First-principles data

crystal; symmetry; measured; theory; atomic volume [Å^3/atom]
Mg3As2; R-3c; Mg3As2 (Pn-3m): volume = 22.70 Å³/atom (diffraction); r2SCAN; 22.5
CaRhH3; Cmcm; -; r2SCAN; 10.3
YScGe2; Amm2; -; r2SCAN; 21.0
monoclinic In2Ge2O7; -; volume = 12.73 Å³/atom (300 K, diffraction); r2SCAN; 13.0